Calculated properties

Crystal & Symmetry & experiment & Method & Average volume per atom [Å³ per atom] \\
\hline
monoclinic TaHf$_2$SSe$_5$ & Cm, No. 8 & - & r²SCAN+D3(BJ) & 24 \\
cubic perovskite potassium metaniobate & - & KNbO3 (P4mm): volume = 12.98 Å³/atom (diffraction) & DFT (PBEsol) & 13 \\
monoclinic TaHf$_2$Se$_4$Te$_2$ & C2/m, No. 12 & - & r²SCAN+D3(BJ) & 26 \\
ZnCN2 & I-42d & volume = 13.16 Å³/atom (293 K, diffraction) & DFT (r2SCAN) & 13 \\
orthorhombic CrAlZr$_6$O$_2$ & Amm2, No. 38 & - & DFT (PBEsol) & 16 \\
tetragonal protactinium(IV) chloride (PaCl$_4$) & I4$_1$/amd, No. 141 & volume = 26.25 Å³/atom (diffraction) & DFT (r2SCAN) & 27 \\
Cs2K2CdP2 & R-3m & - & hybrid DFT (HSE06) & 41 \\
monoclinic MgSrC$_4$ & C2/m, No. 12 & - & DFT (PBEsol) & 15 \\
La4Cu2O & I4/mmm & - & r²SCAN+rVV10 & 25 \\
rhombohedral Cu$_2$NiRu & R3m, No. 160 & - & DFT (PBEsol) & 12 \\
monoclinic Al$_5$Ti & C2/m, No. 12 & - & MACE-MPA-0 (machine-learned potential) & 16 \\
tetragonal Ca$_2$PoTe & P4/mmm, No. 123 & - & GAM & 36 \\
orthorhombic platinum monosilicide & - & volume = 14.95 Å³/atom (diffraction) & DFT (PBEsol) & 15 \\
tetragonal SnNbZr & I4/mmm, No. 139 & - & r²SCAN+D3(BJ)-ATM & 21 \\
monoclinic K$_2$HSBr & P2$_1$/m, No. 11 & - & DFT (PBEsol) & 27 \\
Ti3Sn & Cmcm & - & r²SCAN+rVV10 & 18 \\
rhombohedral YCaPS & R3m, No. 160 & - & DFT (LDA) & 22 \\
Ba2Mg5Si3 & P4mm & - & MACE-MPA-0 (machine-learned potential) & 26 \\
orthorhombic ScGeSe$_3$ & Cmc2$_1$, No. 36 & - & r²SCAN+rVV10 & 24 \\
tetragonal Ga$_5$YLa$_4$ & P4/mmm, No. 123 & - & DFT (PBEsol) & 25 \\
monoclinic Zn$_4$Hg$_2$Cd$_2$Se$_5$S$_3$ & Pm, No. 6 & - & PET-OMAD-S (machine-learned potential) & 24 \\
orthorhombic Ac$_2$KCsCl$_8$ & Imma, No. 74 & - & DFT (r2SCAN) & 33 \\
tetragonal VRb$_2$F$_2$Br$_4$ & I4/mmm, No. 139 & - & DFT (r2SCAN) & 30 \\
monoclinic Sc$_5$NO$_5$ & C2/m, No. 12 & - & DFT (r2SCAN) & 12 \\
orthorhombic SnPb$_4$Se$_5$ & Immm, No. 71 & - & DFT (PBEsol) & 28 \\
orthorhombic CdCa$_2$AsSb & Cmc2$_1$, No. 36 & - & DFT (r2SCAN) & 28 \\
monoclinic HfZrS$_3$Se & Cm, No. 8 & - & rev-vdW-DF2 & 23 \\
monoclinic Ag$_2$KCs$_3$Sb$_2$ & Pm, No. 6 & - & hybrid DFT (HSE06) & 41 \\
Lu5Ir2 & C2/c & volume = 23.72 Å³/atom (diffraction) & DFT (r2SCAN) & 24 \\
trigonal Mn$_2$CdBr$_6$ & P$\bar{3}$1m, No. 162 & - & r²SCAN+rVV10 & 27 \\
Li2CdSiTe4 & I-42m & - & r²SCAN0 & 30 \\
hexagonal CuPdBa$_2$P$_2$ & P$\bar{6}$m2, No. 187 & - & DFT (PBEsol) & 23 \\